Calculated properties

trigonal GeSnTaZr in P3m1 was studied in PBEsol, where its density of states N(E) averaged over approximately E$_F$ ± 0.4 eV equals 0.518 states/eV per atom.

CsBe4As3 in P4/mmm (-1.5% uniaxial strain along [001]) was studied in PBEsol, where its CBM effective mass equals 0.34 m₀.

Within HSE06, monoclinic F$_8$Ga$_2$Zr in C2/m (lattice parameters set to TiGa$_2$F$_8$ values) is found to have a ⟨d$_{NN}$⟩ of 1.964 angstrom and a Zr-site bond length averaged over the 6 nearest neighbours of 1.998 angstrom.

Within PET-OMat-S (machine-learned potential), orthorhombic cesium lead bromide in Cmcm (uniaxial strain ε = +1% along [100]) is found to have an average volume per atom of 40.9 Å³ per atom. In the lab, unstrained CsPbBr3 (Pnma) shows a volume of 39.66 Å³/atom (293 K, diffraction).